First-principles data

Q: What does WC give for a two-dimensional (2D) nanosheet of MnCrO$_{4}$ (lattice fixed to that of FeCrO$_{4}$) (remark: doubtful)?
A: The magnetization M is 0.83 μB per atom.

Task: estimate the RPBE result for Ta$_{3}$Co$_{3}$Ge$_{2}$Si (No. 174).
Answer: DOS within ~0.2 eV of E$_{F}$ 0.780 states/eV per atom

Experiment gives InSe (R3m) a band gap of 1.35 eV (at an unstated temperature, from exciton peaks in transmission).
Q: What does HSE06@PBE give for rhombohedral InSe?
A: The calculated E$_{g}$ is 0.86 eV.

Task: estimate the PBE+U result for V$_{4}$In$_{2}$O$_{9}$ (No. 12).
Answer: magnetization M 0.27 μB per atom

Task: estimate the r²SCAN result for LaLuO$_{3}$ (No. 156).
Answer: hole eff. mass (directional harmonic avg.) 1.234 m_e

Q: What does PET-OMat-S+D3(BJ) (machine-learned potential) give for CdCl$_{2}$ (No. 166) (-2% axial strain in the [11$\bar{2}$0] direction)?
A: The total energy per atom referenced to zero strain is 1.405 meV atom⁻¹ and the stress along the uniaxial loading direction (positive for tension) is -0.945 GPa.

Q: What does r²SCAN give for WTiO4 (Cmmm) (+1.12% shear strain between [100] and [010])?
A: The calculated E$_{g}$ is 0.00 eV.

Q: What does r²SCAN give for SrCaRuTaO6 (F-43m)?
A: The DOS within ~0.2 eV of E$_{F}$ is 0.281 states/eV per atom, the spin polarization around the Fermi energy is -99.58 % and the largest on-site spin moment is 0.783 μ_B.

Q: What does HSE06@PBE give for B2NP (P3m1) (+2% biaxial strain in the (11-20) plane, other dimensions held)?
A: The calculated lowest direct bandgap is 1.507 eV.

Q: What does MACE-MPA-0 (machine-learned potential) give for TiSiO$_{4}$ (No. 109)?
A: The formation enthalpy is -2.92 eV atom⁻¹.

Q: What does r²SCAN+rVV10 give for Ga$_{3}$Al$_{4}$As$_{7}$ (No. 160) (R3m ordering, 29% unlike pairs)?
A: The effective mass of electrons is 0.08 m_e.

Task: estimate the PET-OMAD-S+D3(BJ) (machine-learned potential) result for Cd$_{3}$ZnSe$_{4}$ (No. 26).
Answer: formation enthalpy -0.51 eV atom⁻¹